DFT results

crystal  space group  case  experiment  theory  remark  result
TaB2  P6/mmm  on the lattice of HfB2  -  DFT (r2SCAN)  -  density of electronic states g(E) within roughly 0.2 eV on either side of the Fermi level 0.359 states/eV per atom; mean carrier speed at the Fermi energy 8.341 10⁵ m/s
TiNbAl2  No. 119  -  -  DFT (r2SCAN)  -  density of electronic states g(E) within roughly 0.2 eV on either side of the Fermi level 0.632 states/eV per atom; mean carrier speed at the Fermi energy 3.550 10⁵ m/s; polarization-averaged intraband plasma energy 3.939 eV; ωp (basal plane) 3.609 eV; ħω_p,c 4.528 eV; orientation-averaged ρλ product 13.37 10⁻¹⁶ Ω m²
Pt5AlP  No. 123  on the lattice of Pt5InP  -  optB88-vdW  -  density of electronic states g(E) within roughly 0.2 eV on either side of the Fermi level 0.195 states/eV per atom
AuAg2Sn  No. 156  -  -  DFT-PBEsol  -  density of electronic states g(E) within roughly 0.2 eV on either side of the Fermi level 0.283 states/eV per atom; elastic stiffness c11 114.2 GPa; elastic stiffness c12 91.51 GPa; elastic stiffness c13 82.84 GPa; elastic stiffness c33 147.3 GPa; elastic stiffness c44 -0.90 GPa
W  Im-3m  +2% biaxial strain in the (111) plane, other dimensions held  W (Im-3m): product of resistivity and mean free path = 10.1 10⁻¹⁶ Ω m² (film, by Fuchs' model, Fuchs-Sondheimer fit of resistivity against thickness); unstrained W (Im-3m): plasma energy = 6.4 eV, plasma energy = 6.2 eV (295 K, Drude fit)  DFT-PBE  -  density of electronic states g(E) within roughly 0.2 eV on either side of the Fermi level 0.453 states/eV per atom; mean carrier speed at the Fermi energy 7.839 10⁵ m/s; polarization-averaged intraband plasma energy 7.365 eV; ωp (basal plane) 7.324 eV; ħω_p,c 7.446 eV; orientation-averaged ρλ product 8.685 10⁻¹⁶ Ω m²
rhenium (Re)  No. 225  -  Re (hcp (A3), P63/mmc): shear modulus = 180.44 GPa; Re (hcp, P63/mmc): Young's modulus = 460 GPa (293 K, in tension)  DFT-PBEsol  -  density of electronic states g(E) within roughly 0.2 eV on either side of the Fermi level 0.844 states/eV per atom; mean carrier speed at the Fermi energy 7.431 10⁵ m/s; Hill-averaged shear modulus GH 200.0 GPa; isotropic Young's modulus in the Voigt–Reuss–Hill (VRH) scheme 512.7 GPa; elastic stiffness c11 597.7 GPa; elastic stiffness c12 288.6 GPa
B2 HfRu  No. 221  -  -  DFT (LDA)  -  density of electronic states g(E) within roughly 0.2 eV on either side of the Fermi level 0.241 states/eV per atom; mean carrier speed at the Fermi energy 7.338 10⁵ m/s; Hill-averaged shear modulus GH 104.6 GPa; isotropic Young's modulus in the Voigt–Reuss–Hill (VRH) scheme 272.0 GPa; elastic stiffness c11 415.7 GPa; elastic stiffness c12 133.1 GPa
RuMo  R-3m  on the lattice of RuNi  -  RPBE  -  density of electronic states g(E) within roughly 0.2 eV on either side of the Fermi level 0.894 states/eV per atom; mean carrier speed at the Fermi energy 6.500 10⁵ m/s
fluorite-type AuGa2  -  -  -  DFT-PBEsol  -  density of electronic states g(E) within roughly 0.2 eV on either side of the Fermi level 0.308 states/eV per atom; mean carrier speed at the Fermi energy 11.17 10⁵ m/s; polarization-averaged intraband plasma energy 7.623 eV; orientation-averaged ρλ product 10.25 10⁻¹⁶ Ω m²
ZrHf2C3  No. 164  -  -  DFT (r2SCAN)  -  density of electronic states g(E) within roughly 0.2 eV on either side of the Fermi level 0.121 states/eV per atom
ScAuGe  No. 186  +0.5% biaxial strain in the (0001) plane  -  DFT-PBE  doubtful  density of electronic states g(E) within roughly 0.2 eV on either side of the Fermi level 0.183 states/eV per atom
L12 ZrIr3  No. 221  -  -  DFT-PBEsol  -  density of electronic states g(E) within roughly 0.2 eV on either side of the Fermi level 0.671 states/eV per atom; mean carrier speed at the Fermi energy 5.247 10⁵ m/s; polarization-averaged intraband plasma energy 6.155 eV; orientation-averaged ρλ product 8.008 10⁻¹⁶ Ω m²